Computed values

crystal & space group & case & theory & calculated E_gap [eV] & measured \\
\hline
YGeTe3 & P-31m & - & LDA+U & 0.41 & - \\
Al5NP4 & Imm2 & - & rMGGAC & 1.21 & - \\
BaRuCuGe2 & I-4m2 & - & HSE06 hybrid DFT & 0.00 & - \\
SnAgBaNaTe4 & I-4 & - & HISS & 1.38 & - \\
Ti2ZrSe6 & R-3 & +4.5% biaxial strain in (0001), no Poisson relaxation & MS-B86bl & 0.20 & - \\
ZrCu5Sb & P4/mmm & - & HSE06 hybrid DFT & 0.00 & - \\
Nb2Zr2CN & P2/m & constrained to the Zr2Mo2CN lattice & HSE06 hybrid DFT & 0.00 & - \\
Al4CuPtY2 & Amm2 & - & DFT (PBEsol) & 0.00 & - \\
Ca3N2 (calcium nitride) & P-3m1 & - & HSE06 hybrid DFT & 2.74 & Ca3N2 (α, anti-bixbyite, Ia-3): band gap 1.55 eV \\
Ti3PtN & Pm-3m & on the lattice of Cr3PtN & DFT (PBEsol) & 0.00 & - \\
TiHfTe4 & P2/m & pressure: 6 GPa & DFT-LDA & 0.00 & - \\
MgCaSrSe3 & C2/c & - & GW (G₀W₀@r²SCAN) & 3.76 & - \\
ZnHf2Mg & P4mm & - & HSE06 hybrid DFT & 0.00 & - \\
PbFe3Ge2 & P-6m2 & - & r²SCAN+rVV10 & 0.00 & - \\
Cd3Ca2Se4Te & Cm & +1.5% strain applied along the [100] axis & CAM-B3LYP & 3.68 & - \\
1T-HfSe2 & P-3m1 & - & DD-PBE0 & 1.02 & band gap 1.24 eV (300 K, transmittance and thermoreflectance) \\
Nb2VCN2 & Amm2 & constrained to the TaNb2CN2 lattice & HSE12s+SOC & 0.00 & - \\
ZnCuPdLa & R3m & - & HISS & 0.00 & - \\
YVO4 (yttrium orthovanadate) & I41/amd & - & DFT-LDA & 2.82 & band gap 3.7 eV (phosphor host, Eu activated) \\
TaTe4 (tantalum tetratelluride) & P4/mcc & sheared by +2.25% between the [110] and [001] axes & HSE06 hybrid DFT & 0.00 & unstrained TaTe4 (P4/mcc): band gap 0 eV (metallic, no gap) \\
Mo6GaSi & Pm-3 & - & HSE06 hybrid DFT & 0.00 & - \\
τ-manganese aluminum & - & (110) in-plane biaxial strain of -0.8% & SCAN & 0.00 & - \\
AlInB2N4 & Pm & - & MS-PBEl & 2.41 & - \\
Zn4RhSc & F-43m & - & sX-LDA & 0.27 & - \\